Calculated properties

formula  symmetry  system  method  remark  result  observed
SnSi4C5  P3m1  -  GFN1-xTB (tight binding)  -  hole mass (harmonic mean over directions) 1.138 m_e; shear modulus (Hill average) 121.5 GPa; Young's modulus (Hill average) 302.8 GPa; elastic constant C11 398.5 GPa; elastic constant C12 123.9 GPa  -
Co2LuGeSi  I4mm  -  MACE-MPA-0 (machine-learned potential)  -  bulk modulus 141 GPa  -
MnDy4Mg  F-43m  -  DFT (PBE)  -  volume 26.9 Å³/atom  -
NiCoGeSi  Pmc2_1  +5.4% shear deformation between [001] and [100]  DFT (PBE)  -  density of states within about 0.2 eV of the Fermi level 0.345 states/eV per atom; energy relative to the unstrained cell 14.89 meV/atom; shear stress 6.836 GPa  -
Fe2YLaO6  Pmc2_1  -  PBE+U  -  largest spin moment on one atom 4.210 μB  -
FePtNi6  P4/mmm  +1.12% shear strain between [100] and [001]  PET-OMat-S (machine-learned potential)  -  energy relative to the unstrained cell 0.543 meV/atom; shear stress 1.348 GPa  -
InPO4  Pnma  +2.4% uniaxial strain along [010]  DFT (PBEsol)  -  volume 12.6 Å³/atom  unstrained InPO4 (Cmcm): volume 11.75 Å³/atom (diffraction)
AuAg9In2  P4/mmm  -  DFT (PBEsol)  -  volume 17.4 Å³/atom  -
ZnCd2Te3  I-4m2  -  SevenNet-l3i5 (machine-learned potential)  -  volume 34.0 Å³/atom  -
GePt3S4  Pmmm  keeping the SnPt3S4 lattice  DFT (PBE)  -  calculated band gap 0.00 eV  -
ZnZr3  Pmm2  -  DFT (PBEsol)  -  lowest optical phonon at the zone centre (negative if imaginary) 23.44 cm⁻¹  -
Mg6SeTe5  Cmmm  +2.4% biaxial strain in the (001) plane  DFT (r2SCAN)  -  calculated band gap 0.94 eV  -
WGe  P2_13  -  PET-MAD-S 1.6 (machine-learned potential)  -  formation energy 0.15 eV/atom  -
CoMnSe  F-43m  keeping the MnCoTe lattice  DFT (LDA)  -  net magnetic moment 1.33 μB/atom  -
BiGeSbTe4  I-4m2  -  PET-OMat-S (machine-learned potential)  without LO-TO splitting  highest zone-center phonon frequency 121 cm-1  -
Al3ScO6  R3  -  DFT (r2SCAN)  -  shear modulus (Hill average) 127.6 GPa; Young's modulus (Hill average) 322.7 GPa; elastic constant C11 434.8 GPa; elastic constant C12 177.2 GPa; elastic constant C13 116.5 GPa  -
KBr (potassium bromide)  Pm-3m  -  DFT (PBEsol)  -  static dielectric constant 8.6  KBr (Fm-3m): static permittivity 4.78 (298 K, at 2 MHz)
MoS2 (moly disulfide)  -  2D sheet, keeping the MoSe2 lattice  DFT (PBEsol)  -  lowest optical phonon at the zone centre (negative if imaginary) 273.2 cm⁻¹  -
Mo3NbS7Se  Pm  ε_biax = +1.5% in the (001) plane  r²SCAN+D3(BJ)  -  lattice constant a 5.683 Å; lattice constant b 3.280 Å; lattice constant c 12.19 Å; density 5.001 g/cm³; mean distance to the nearest neighbour 2.429 Å; shortest distance from Mo to its first shell of neighbours 2.411 Å  -
ZnCaO2  P3m1  -  MACE-MPA-0 (machine-learned potential)  -  elastic constant C44 23.74 GPa; Poisson's ratio (Hill average) 0.380; longitudinal speed of sound in a polycrystal 5.671 km/s; transverse speed of sound in a polycrystal 2.498 km/s; elastic Debye temperature 338.9 K  -
Si3Ge2Sn  P3m1  +2.4% biaxial strain in the (0001) plane  DFT (LDA)  -  energy relative to the unstrained cell 13.61 meV/atom; mean in-plane stress, positive in tension 3.872 GPa  -
Ga3P2Sb  P3m1  keeping the Ga3As2Sb lattice  DFT (LDA)  -  density of states within about 0.2 eV of the Fermi level 0.060 states/eV per atom  -
GaAg2Ba  R-3m  ε_biax = +0.5% in the (0001) plane  DFT (PBEsol)  -  lattice constant a 4.590 Å; lattice constant c 17.00 Å; density 6.788 g/cm³; mean distance to the nearest neighbour 2.850 Å; shortest distance from Ag to its first shell of neighbours 2.694 Å; longest distance from Ag to its first shell of neighbours 2.821 Å  -
FeW  Cmmm  +2% uniaxial strain parallel to [001]  EAM (force field)  -  volume 14.0 Å³/atom  -
SnSi2Ge3  Imm2  +2.4% biaxial strain in the (001) plane  DFT (PBE)  -  lattice constant a 4.194 Å; lattice constant b 12.58 Å; lattice constant c 5.704 Å; density 4.335 g/cm³; mean distance to the nearest neighbour 2.487 Å; shortest distance from Sn to its first shell of neighbours 2.645 Å  -
InGaB2As4  P4/mmm  -  DFT (LDA)  doubtful: it includes the strain energy of another functional's geometry  formation energy 0.76 eV/atom  -
SnTiBa2O6  P4/mmm  ε_biax = +3% in the (110) plane  rigid-ion Morse (force field)  -  energy relative to the unstrained cell 16.92 meV/atom; mean in-plane stress, positive in tension 6.407 GPa  -
Pb2ZrTiO6 (lead zirconate titanate 50/50)  P4/mmm  -  DFT (PBEsol)  -  density 8.175 g/cm³; mean distance to the nearest neighbour 2.140 Å; lattice constant a 4.055 Å; lattice constant c 8.024 Å; mean distance from the Pb site to its 12 nearest neighbours 2.858 Å  -
Cu2SeCl2  Pmmm  -  rev-vdW-DF2  -  density 3.968 g/cm³; mean distance to the nearest neighbour 2.253 Å; lattice constant a 3.499 Å; lattice constant b 3.612 Å; lattice constant c 9.169 Å; mean distance from the Cl site to its 2 nearest neighbours 2.213 Å  -
V2Se3Te  -  2D sheet  DFT (PBEsol)  -  largest spin moment on one atom 0.971 μB  -
ScYAl2O6  P-3m1  -  DFT (PBEsol)  -  mean electron effective mass 0.41 m_e  -
SiO2 (silicon(IV) oxide)  P6_222  +2% uniaxial strain parallel to [0001]  DFT (PBEsol)  doubtful  hole mass (harmonic mean over directions) 2.292 m_e  -